C11b MoSi2: calculated and measured properties

C66
- calculated, r2SCAN+rVV10: 208 GPa
- calculated, DFT-LDA: 205 GPa
- calculated, vdW-DF2: 156 GPa
- calculated, DFT (PBEsol): 202 GPa
- calculated, DFT (PBE): 189 GPa
- calculated, r2SCANh: 212 GPa
- calculated, MS2: 202 GPa
- calculated, vdW-DF3-opt2: 192 GPa
- calculated, optB86b-vdW: 192 GPa
- calculated, r2SCAN meta-GGA: 204 GPa
- calculated, HSE06 hybrid DFT: 211 GPa
- calculated, RPBE: 183 GPa
- calculated, revPBE+D3: 227 GPa
- calculated, PBE0: 213 GPa
- lab: 200 GPa (C11b, single crystal, 0 K values)
- lab: 193.6 GPa

C11
- calculated, r2SCAN+D3: 434 GPa
- calculated, SCAN: 426 GPa
- calculated, r2SCAN meta-GGA: 420 GPa
- calculated, DFT (PBEsol): 416 GPa
- calculated, DFT (PBE): 394 GPa
- calculated, HSEsol: 459 GPa
- calculated, DFT-LDA: 428 GPa
- calculated, revPBE+D3: 439 GPa
- calculated, B3LYP: 394 GPa
- calculated, HSE06 hybrid DFT: 444 GPa
- calculated, AM05: 423 GPa
- calculated, PBE0: 455 GPa
- calculated, r2SCANh: 441 GPa
- calculated, PBE+D3: 422 GPa
- lab: 417 GPa
- lab: 410 GPa (C11b, single crystal, 0 K values)